First-principles data

Compound; Space group; System; Theory; Result; measured
ordered RbSnCl1.5I1.5; Pmmm; at 2 GPa; DFT (PBE); "lattice parameter a 5.379 Å; cell parameter along the b axis 5.860 Å; lattice parameter c 12.25 Å; ρ_calc 3.851 g/cm3; mean nearest-neighbor separation 3.045 Å; minimum first-shell distance around Rb 3.872 Å"; -
Zr2TiSnS8; P2/m; +0.75% uniaxial strain along [100]; PBE+D3(BJ); "lattice parameter a 6.312 Å; cell parameter along the b axis 3.572 Å; lattice parameter c 11.27 Å; ρ_calc 3.957 g/cm3; mean nearest-neighbor separation 2.513 Å; minimum first-shell distance around Ti 2.452 Å"; -
ordered NiGe0.5Si0.5; Pmn2_1; -1.2% uniaxial strain along [100]; DFT (PBE); "lattice parameter a 3.361 Å; cell parameter along the b axis 5.365 Å; lattice parameter c 5.746 Å; ρ_calc 6.991 g/cm3; mean nearest-neighbor separation 2.323 Å; minimum first-shell distance around Ni 2.279 Å"; -
CuZn3SbO6; R-3c; -; DFT (PBEsol); "lattice parameter a 9.036 Å; lattice parameter c 11.27 Å; ρ_calc 5.972 g/cm3; mean nearest-neighbor separation 1.983 Å"; -
NbTi3O8; C2/m; +1.2% biaxial strain in the (001) plane; DFT (PBEsol); "lattice parameter a 9.425 Å; cell parameter along the b axis 5.996 Å; lattice parameter c 4.586 Å; ρ_calc 4.671 g/cm3; mean nearest-neighbor separation 1.975 Å; minimum first-shell distance around Nb 1.994 Å"; -
Ga2NP; Pm; -; DFT (PBEsol); "lattice parameter a 6.079 Å; cell parameter along the b axis 3.503 Å; lattice parameter c 11.59 Å; ρ_calc 4.963 g/cm3; mean nearest-neighbor separation 2.076 Å; cell angle beta (conventional cell) 90.17 deg"; -
ZnGeCSe; I212121; -; DFT (PBEsol); "lattice parameter a 4.919 Å; cell parameter along the b axis 5.102 Å; lattice parameter c 10.60 Å; ρ_calc 5.717 g/cm3; mean nearest-neighbor separation 2.101 Å; minimum first-shell distance around Ge 1.961 Å"; -
RuCuAl4; P4/mmm; -; r2SCAN meta-GGA; "lattice parameter a 4.273 Å; lattice parameter c 5.404 Å; ρ_calc 4.586 g/cm3; mean nearest-neighbor separation 2.520 Å; minimum first-shell distance around Al 2.516 Å; largest Al–ligand distance in the first coordination shell 3.022 Å"; -
Na3MnCPO7; P21/m; -; DFT (PBEsol); "lattice parameter a 5.146 Å; cell parameter along the b axis 6.709 Å; lattice parameter c 8.972 Å; ρ_calc 2.990 g/cm3; mean nearest-neighbor separation 1.691 Å; cell angle beta (conventional cell) 90.25 deg"; a = 8.986, b = 6.736, c = 5.16 Å (300 K, powder X-ray diffraction, on the paper's own axes), density 2.98 g/cm³ (sidorenkite, single crystal, calculated from X-ray cell)
Fe2CoPd; P4/mmm; -3.6% biaxial strain in the (001) plane; DFT (PBE); "lattice parameter a 2.644 Å; lattice parameter c 7.079 Å; ρ_calc 9.298 g/cm3; mean nearest-neighbor separation 2.504 Å; minimum first-shell distance around Fe 2.458 Å; largest Fe–ligand distance in the first coordination shell 3.191 Å"; -
Lu2CoAl8; P4/mmm; at 3 GPa; DFT (PBEsol); "lattice parameter a 4.098 Å; lattice parameter c 10.83 Å; ρ_calc 5.704 g/cm3; mean nearest-neighbor separation 2.679 Å; minimum first-shell distance around Co 2.416 Å; largest Co–ligand distance in the first coordination shell 2.416 Å"; -
HfZr2VN4; P4mm; -; DFT (PBE); "lattice parameter a 3.192 Å; lattice parameter c 8.969 Å; ρ_calc 8.504 g/cm3; mean nearest-neighbor separation 2.174 Å"; -